Simulation summary

1. GaTaO4 in I41md: r2SCAN calculated density 8.03 g/cc, E_compound − E_competing phases 40 meV/atom, cohesive energy (E_coh) 6.34 eV per atom
2. Ba3MgAu5 in Pmmn: r2SCAN total magnetic moment per atom 0.0 μB/atom
3. Ba26TmO26N in I4mm: r2SCAN0 formation energy -2.7 eV per atom
4. SrP3 in C2/m: r2SCAN+rVV10 average surface energy of the equilibrium crystal shape 0.77 J/m², proportion of the equilibrium particle surface occupied by the dominant facet type 33 %, flatness of the equilibrium crystal habit 1.17, degree of elongation of the equilibrium particle shape 1.09, sphericity of the Wulff shape 0.92, formation energy at a particle size of 5 nm -0.657 eV per atom
5. BaTb2O4 in C2/m: r2SCAN (remark: 4f moments left out) total magnetic moment per atom 0.0 μB/atom
6. HgIn14Ge6S28 in P-1: r2SCANh calculated density 4.61 g/cc, E_compound − E_competing phases 88 meV/atom
7. Zr5Ag2H8(105) surface in I4/mmm: PBEsol work function 4.2 eV
8. CsRbC2O4 in P21/c: derived from HSE06, and from the study of self-trapping (r2SCAN+rVV10, with the carrier's self-interaction removed), with any spin-orbit correction computed E_g (incl. any SOC shift) − STH level depth 3.00 eV
9. Hf2Ge in I4/mcm: r2SCAN volume per atom 19 A^3/atom
10. Ba2Ca2Sn3O10 in Cmce: r2SCAN+rVV10 volume per atom 14 A^3/atom
11. RuIr in P4/nmm: r2SCAN volume per atom 14 A^3/atom
12. Mg2ZnSeS2(110) surface in Cmc21: r2SCAN E_surf 0.5 J/m²
13. AgIn2AlSb2Te2 in P-4m2: r2SCAN+rVV10 G-modulus 19 GPa, Young modulus 50 GPa
14. Zn7Ge(SH)8Cl8 in P1, (011) surface: r2SCAN (remark: may be polar) E_surf 0.3 J/m²
15. B1 HfC: r2SCAN G-modulus 195 GPa, Young modulus 463 GPa [experiment: shear modulus = 195 GPa (B1 NaCl, 298 K), Young's modulus = 428 GPa (nanoindentation)]
16. SiS2 in I-42d, point defect B_{Si}: the study of a defect (r2SCAN, against HSE06's band edges) impurity formation energy for a Fermi level at the center of the band gap 0.91 eV
17. Zr2Sn3Te2 in Cmcm: r2SCAN+rVV10 total magnetic moment per atom 0.0 μB/atom
18. Ca3Ag6As4S12 in R3: r2SCAN volume per atom 25 A^3/atom
19. Ca8Ni3Au5(001) surface in Cmm2: RPBE OH adsorption energy (RPBE) -1.35 eV
20. Ni3Ta7O20 in P-1: r2SCAN (remark: the magnetic order is undecided) total magnetic moment per atom 0.1 μB/atom
21. ordered W0.6Mo0.4O3 in P21/m: r2SCAN+U+rVV10 B_0 73 GPa
22. Nb2PSe2 in P63/mmc: a learned potential, on a structure that the potential relaxed and DFT didn't V_MLIP (MLIP-relaxed geometry, not DFT-relaxed) 18.80 A^3/atom, MLIP formation energy (MLIP-relaxed structure, no DFT relaxation) -1.015 eV per atom, ML-potential decomposition energy (negative if stable, structure relaxed by the potential and not by DFT) 15 meV/atom
23. LaBiMg6O9 in P21/m: r2SCAN formation energy -2.8 eV per atom
24. AcO in P3m1: r2SCAN+rVV10 formation energy -3.0 eV per atom